First-principles data

We ran GGA-PBE on LuYOsZn (F-43m, No. 216) and found that its volume is 20.3 Å³ per atom.

When YbSi (Cmcm) (+1.6% uniaxial strain along [100], other dimensions held) is calculated with MACE-MPA-0 (machine-learned potential) (remark: without LO-TO splitting), the highest zone-center phonon is 357 cm⁻¹.

When WMoO6 (Pm, No. 6) is calculated with rev-vdW-DF2, the volume is 12.7 Å³ per atom.

When LuSc2F9 (Cmmm, No. 65) is calculated with HSE03, the theoretical smallest direct gap is 8.623 eV.

We ran GGA-PBEsol on Ta2O5 (Pmmn, No. 59) ((100) plane strained biaxially by +0.5%) and found that its electron effective mass is 0.43 electron masses.

We ran r2SCAN+D3(BJ) on Mo4S7Se (Cm, No. 8) ((100) plane strained biaxially by +0.8%) and found that its lattice constant a is 25.39 Å, its lattice constant b is 3.211 Å, its lattice constant c is 5.559 Å, its density is 5.161 g/cm³, its mean distance to the nearest neighbour is 2.415 Å and its shortest distance from Se to its first shell of neighbours is 2.521 Å.

When Rh3Ge2Se2 (R-3m, No. 166) is calculated with r²SCAN, the volume is 17.1 Å³ per atom.

We ran GGA-PBE on Zr2MoN3 (P-3m1, No. 164) and found that its density of states within about 0.2 eV of the Fermi level is 0.523 states/eV per atom.

We ran LDA on CdSnO2 (P4mm, No. 99) and found that its volume is 16.2 Å³ per atom.

When an atomically thin sheet of Sb2TaNbSe8 is calculated with HSE (remark: doubtful: the step to a band edge, which was taken from another method's bands, may not hold here), the theoretical band gap is 0.00 eV.

We ran GGA-PBE on In3AlP2Sb2 (R3m) and found that its bulk modulus is 48 GPa.

When wurtzite ZnSe is calculated with GW (G₀W₀@PBEsol), the theoretical band gap is 2.36 eV. In the lab, it shows a band gap of 2.8 eV (wurtzite, 0 K, direct).

When full-Heusler FeCo2Si is calculated with WC, the magnetic moment is 1.37 μB per atom. When FeCo2Si (Fm-3m) is measured, the saturation moment per atom is 1.49 μB (bulk).

We ran SCAN on GaAlNP (Cm) (remark: doubtful: it includes the strain energy of another functional's geometry) and found that its formation energy is -0.66 eV per atom.

When Cs2AgInCl6 double perovskite (Fm-3m, No. 225) ((001) plane strained biaxially by +4.5%) is calculated with PET-OMAD-S (machine-learned potential), the volume is 29.6 Å³ per atom. Experiment gives unstrained Cs2AgInCl6 (Fm-3m) a volume of 28.68 Å³/atom (213 K, diffraction).

We ran GGA-PBE on Y2MnCoPb2 (P-4m2, No. 115) (remark: doubtful: it includes the strain energy of another functional's geometry) and found that its formation energy is -0.13 eV per atom.

When Cu3AsSe3S (R3m, No. 160) is calculated with revPBE, the volume is 22.2 Å³ per atom.

When Co2PtPd2Ni3 (Pmm2, No. 25) is calculated with GGA-PBEsol, the volume is 12.2 Å³ per atom.

When a sheet of Bi2InSbS6 is calculated with GGA-PBEsol, the hole mass (harmonic mean over directions) is 0.965 m_e.

When In3Al2P3As2 (Cm, No. 8) ((001) plane strained biaxially by +1.5%) is calculated with GGA-PBEsol, the theoretical smallest direct gap is 0.842 eV.

When GaAlBi2 (P-4m2) (on the lattice of GaAlSb2) is calculated with HSEsol+SOC, the theoretical band gap is 0.00 eV.

When Ge4SnC3 (P3m1, No. 156) is calculated with PET-OMAD-S (machine-learned potential), the formation energy is 0.63 eV per atom.

When Cu2FeSnS4 (Fmm2, No. 42) (under +3.38% shear between [010] and [100]) is calculated with MACE-MPA-0 (machine-learned potential), the energy relative to the unstrained cell is 1.002 meV/atom and the shear stress is 0.472 GPa.

When CdSnS3 (R32) (+4.5% shear strain between [0001] and [11-20]) is calculated with SevenNet-0 (machine-learned potential), the energy relative to the unstrained cell is 1.888 meV/atom and the shear stress is 0.603 GPa.